Computed values

| crystal | symmetry | case | theory | theoretical band gap [eV] | lab value |
|---|---|---|---|---|---|
| Cu2O | Pn-3m, #224 | at 10 GPa | GW (G₀W₀@PBE) | 0.91 | Cu2O (cuprite, Pn-3m) at ambient pressure: band gap 2.17 eV |
| Al | - | -0.5% uniaxial strain along [110] | DFT (r2SCAN) | 0.00 | unstrained Al (Fm-3m): band gap 0 eV (a metal, no gap) |